Computed values

Crystal & Space group & Case & Method & Average volume per atom [Å³ per atom] & lab value \\
\hline
defect chalcopyrite HgGa2Te4 & I-4 & - & r²SCAN+rVV10 & 31.8 & - \\
CsCu2NbTe4 (cesium copper niobium telluride) & Ama2 & - & r²SCAN+rVV10 & 32.0 & - \\
Pb2HgO2I2 & C2/m & - & r²SCAN+rVV10 & 25.6 & - \\
LaPt2Ge2 (lanthanum platinum germanide) & I4/mmm & - & r²SCAN & 19.7 & - \\
Na3WO4Cl & P4/nmm & - & r²SCAN & 16.4 & volume 16.83 Å³/atom (293 K, diffraction) \\
Mg3Rh8Tl4Sn3 & P4/mmm & - & r²SCAN & 17.6 & - \\
Pr6O6S5 & Amm2 & - & HSE & 19.3 & - \\
Ac3SbSe3 & Cc & - & r²SCAN+rVV10 & 31.1 & - \\
NaAl2F7 (sodium aluminum fluoride) & Imma & - & r²SCAN & 12.0 & - \\
Sr2Sm8S9F10 & I-4m2 & - & r²SCAN & 18.2 & - \\
L12 ScAl3 & - & - & r²SCAN & 17.1 & - \\
CeNiSi2 (cerium nickel silicide) & Cmcm & - & r²SCAN & 16.9 & - \\
intermetallic Ba2Ir2Al & C2/c & - & GGA-PBE & 25.4 & - \\
wurtzite BeTe & P63mc & - & r²SCAN+rVV10 & 22.4 & - \\
intermetallic Tc3Pt & Pm-3m & - & r²SCAN+rVV10 & 14.2 & - \\
intermetallic RbNa2Bi & Fm-3m & - & r²SCAN+rVV10 & 31.4 & - \\
Rb2ZrF6 (rubidium zirconium fluoride) & Fm-3m & - & r²SCAN & 19.0 & Rb2ZrF6 (P-3m1): volume 17.60 Å³/atom (diffraction) \\
CaLa2PtGe2 & P21/m & - & r²SCAN & 26.4 & - \\
Na3O(NO2) & P-42_1m & - & r²SCAN & 13.3 & - \\
Li2AlON & P6_3mc & - & r²SCAN & 9.4 & - \\
Po & Pm-3m & - & r²SCAN+rVV10 & 36.4 & volume 37.43 Å³/atom (283 K, diffraction) \\
CaHfO3 & Cmcm & - & r²SCAN & 12.4 & - \\
La2Ru2Ge2N & P-4m2 & non-spin-polarized & r²SCAN & 20.1 & - \\
BiSnTe & P3m1 & - & r²SCAN+rVV10 & 33.4 & - \\